With LDA, we obtain for a free-standing 2D crystal of beta-GaS (thickness of 4 layers) a theoretical smallest direct gap of 1.610 eV. In experiments on bulk GaS (P63/mmc), the smallest direct gap is 2.92 eV (modulated reflectance at room temperature).